First-principles data

1. K2CuAuC4 (P4/mmm, tetragonal), lattice fixed to that of Rb2CuAuC4: PBEsol calculated smallest valence-to-conduction band gap at the same k-point 1.888 eV
2. C4H9NO4S (Pc, monoclinic): rVV10 orientationally averaged effective hole mass (harmonic average) 2.255 m_e
3. InSe2 (P-3m1, trigonal): r²SCAN K0 53 GPa
4. ZrNi2Al5 (I4/mmm, tetragonal): AM05 calculated band gap Eg 0.00 eV
5. Sr2PbH8 (C2/m, monoclinic): PBEsol calculated band gap Eg 1.01 eV
6. CuBS2 (P2_1, monoclinic), -0.75% uniaxial deformation along [001]: DD-RSH-CAM calculated band gap Eg 2.50 eV [observed: unstrained CuBS2 (I-42d): band gap 3.61 eV (powder, UV-Vis diffuse reflectance)]
7. In2Se (indium(I) selenide) (Pnnm, orthorhombic), at a pressure of 4 GPa: HSE06 calculated band gap Eg 0.00 eV
8. Hf2CoIn (P4/mmm, tetragonal), AFM, alternating (100) planes: HSE06 average DOS within approximately ±0.4 eV of the Fermi level 0.566 states/eV per atom, largest local spin magnetic moment μ_spin 1.684 Bohr magnetons